First-principles data

Task: estimate the r2SCAN result for MgSc2Cl6 (Fdd2).
Answer: average volume per atom 23.3 Å3/atom

As measured, BaClF (P4/nmm) has a volume of 23.25 Å³/atom (diffraction).
Q: What does r²SCAN0 give for BaClF (Pnma, #62)?
A: The average volume per atom is 22.5 Å3/atom.